Formula	Space group	Case	lab value	Theory	Remark	Result
V2Sn2S3Se5	Cm	-	-	r²SCAN+D3(BJ)	-	theoretical bandgap 0.00 eV
2H-BaNiO3	P63/mmc	Re substituting for Ni, 1 in 6	-	vdW-DF-cx	-	substitutional energy -2.47 eV
Ir2Ga9	Pc	germanium substitutional on gallium (site 4 of 9), 1 of 36 replaced	-	PBEsol	-	substitutional energy 0.24 eV
Ag4CuS2 (0001)	R-3m	21.3 Å thick film	-	r2SCAN	-	work function 4.63 eV
In5NP4 (11-20)	R3m	8.1 Å thick film	-	r²SCAN+D3(BJ)-ATM	-	conduction band minimum below the vacuum level 4.33 eV
HgZn2O3	Fdd2	-	-	r²SCAN+D3(BJ)-ATM	-	E_f -1.15 eV/atom
Sc6SiSe5 (010)	C2/m	17.2 Å thick film	-	LDA	-	work function 3.14 eV
LaYO4	Cm	-	-	PBEsol	-	hole effective mass (harmonic mean over directions) 1.613 m₀; Hill-averaged shear modulus GH 57.50 GPa; VRH Young's modulus 152.0 GPa; polycrystalline Poisson's ratio ν (Hill average) 0.322; polycrystalline longitudinal sound velocity 6.114 km/s
Li3Ba2TaN4	C2/c	-	-	PBEsol	-	E_f -0.97 eV/atom
AuSbOS	P21	neutral missing sulfur atom (3-fold site), periodic cell with 32 atoms	-	RS-DDH	-	theoretical largest Eg near the Fermi energy 2.226 eV; theoretical energy separation between the highest filled and lowest empty states 2.226 eV
Ga2STe2	Cm	-	-	PBEsol	-	cell volume per atom 27.9 Å³ per atom
Y4C2Te	P21/m	neutral C vacancy, 28-atom cell, from the pure elements	-	r2SCAN	-	defect formation energy 1.34 eV
Mo2Ir3B5	Imm2	neutral carbon interstitial defect, 50-atom supercell, referenced to the pure elements	-	rev-vdW-DF2	doubtful: it includes the strain energy of another functional's geometry	defect formation energy 3.41 eV
MgS2 (001)	Pa-3	15.2 Å thick film	-	mTASK	-	ionisation energy 5.80 eV
cotunnite-type MnF2	Pnma	-	MnF2 (P42/mnm): formation enthalpy -856.2 kJ/mol (powder, 298 K, solid-electrolyte emf against Ni/NiF2)	r²SCAN+rVV10	not the ground state	E_f -2.88 eV/atom
cinnabar-type HgTe	-	-	-	PBEsol	-	unit-cell edge length a 4.512 Å; unit cell dimension c 10.18 Å